Cd3SeTe2 (P3m1) | r²SCAN | a-axis length 4.537 Å | unit cell dimension c 22.28 Å | ρ 5.614 g/cm³ | nearest-neighbor distance averaged over all atoms 2.748 Å
LiInPI (R3m), pressure: 1 GPa | PBEsol | a-axis length 4.024 Å | unit cell dimension c 20.17 Å | ρ 4.925 g/cm³ | nearest-neighbor distance averaged over all atoms 2.690 Å | d_min(P–first shell) 2.526 Å | maximum first-shell P–neighbour separation r_max 2.526 Å
Cr3Si-type Nb3Sb | PBE | a-axis length 5.285 Å | ρ 9.011 g/cm³ | nearest-neighbor distance averaged over all atoms 2.720 Å | d_min(Sb–first shell) 2.954 Å | maximum first-shell Sb–neighbour separation r_max 2.954 Å [measured: a = 5.264 Å (β-W), density = 9.126 g/cm³ (β-W)]
Pd3Ru2PtSi3 (Amm2) | PBEsol | a-axis length 3.687 Å | cell length b 10.72 Å | unit cell dimension c 6.339 Å | ρ 10.62 g/cm³ | nearest-neighbor distance averaged over all atoms 2.406 Å | d_min(Pt–first shell) 2.360 Å
gamma-C2S (Pnma), biaxially strained by -3% in the (001) plane | r²SCAN | a-axis length 10.90 Å | cell length b 6.562 Å | unit cell dimension c 5.202 Å | ρ 3.076 g/cm³ | nearest-neighbor distance averaged over all atoms 1.818 Å | d_min(Si–first shell) 1.627 Å [measured: Ca2SiO4 (Pnma): a = 11.224, b = 6.778, c = 5.081 Å (diffraction, on the paper's own axes); unstrained Ca2SiO4 (γ (calico-olivine), Pnma): density = 2.974 g/cm³ (neutron powder diffraction)]
PbZnTe2 (R3m) | PBEsol | a-axis length 4.346 Å | unit cell dimension c 26.04 Å | ρ 6.171 g/cm³ | nearest-neighbor distance averaged over all atoms 2.745 Å
AgAuS (Cmcm), -0.75% biaxial strain in the (001) plane | PBEsol | a-axis length 4.428 Å | cell length b 7.120 Å | unit cell dimension c 7.543 Å | ρ 9.410 g/cm³ | nearest-neighbor distance averaged over all atoms 2.382 Å | d_min(Ag–first shell) 2.423 Å [measured: unstrained AgAuS (petrovskaite): density = 9.44 g/cm³ (X-ray density)]
As3Ga3N4Sb2 (P3m1), pressure: 3 GPa | r²SCAN+rVV10 | a-axis length 3.117 Å | unit cell dimension c 23.11 Å | ρ 6.263 g/cm³ | nearest-neighbor distance averaged over all atoms 2.149 Å | maximum first-shell Sb–neighbour separation r_max 3.319 Å | ΔV/V0 -5.420 %
MoSeTe (R3m), biaxially strained by -2.4% in the (0001) plane | PBE+D3(BJ) | a-axis length 3.307 Å | unit cell dimension c 19.90 Å | ρ 7.999 g/cm³ | nearest-neighbor distance averaged over all atoms 2.578 Å | d_min(Mo–first shell) 2.519 Å | maximum first-shell Mo–neighbour separation r_max 2.697 Å
TiTaAl2 (Pmmm) | PBEsol | a-axis length 2.813 Å | cell length b 4.061 Å | unit cell dimension c 5.614 Å | ρ 7.321 g/cm³ | nearest-neighbor distance averaged over all atoms 2.797 Å
Er3Ni6As2P4 (Immm) | PBE | a-axis length 3.900 Å | cell length b 9.563 Å | unit cell dimension c 11.70 Å
HfSnS4, ultrathin sheet | r²SCAN | a-axis length 3.644 Å | cell length b 6.390 Å | nearest-neighbor distance averaged over all atoms 2.547 Å | thickness d from the bottommost to the topmost atom 2.898 Å
Ga2Al2SbPAs2 (Fmm2) | r²SCAN | a-axis length 8.127 Å | cell length b 8.129 Å | unit cell dimension c 11.43 Å | ρ 4.363 g/cm³ | nearest-neighbor distance averaged over all atoms 2.431 Å
Tl2SnTe3 (C2/m) | rev-vdW-DF2 | a-axis length 24.36 Å | cell length b 4.364 Å | unit cell dimension c 8.036 Å | ρ 7.090 g/cm³ | nearest-neighbor distance averaged over all atoms 2.996 Å | lattice angle β of the conventional cell 93.46 deg [measured: Tl2SnTe3 (orthorhombic, Pnma): density = 7.6 g/cm³ (calculated from lattice parameters, X-ray density)]
GaAl2Sb2As (Imm2), biaxially strained by +1.5% in the (001) plane | r²SCAN | a-axis length 4.319 Å | cell length b 12.93 Å | unit cell dimension c 5.912 Å | ρ 4.447 g/cm³ | nearest-neighbor distance averaged over all atoms 2.549 Å | d_min(Ga–first shell) 2.545 Å
Ti3SiO8 (C2/m), biaxially strained by +1.6% in the (001) plane | PBE | a-axis length 9.182 Å | cell length b 5.919 Å | unit cell dimension c 4.473 Å | ρ 4.093 g/cm³ | nearest-neighbor distance averaged over all atoms 1.877 Å | d_min(Ti–first shell) 1.935 Å